K2B10O14(OH)4·H2O (P-1): theory against experiment

### Volume
| source | value | notes |
|---|---|---|
| DFT-r2SCAN | 10.46 Å³/atom | calculated |
| lab | 10.44 Å³/atom | 100 K, diffraction |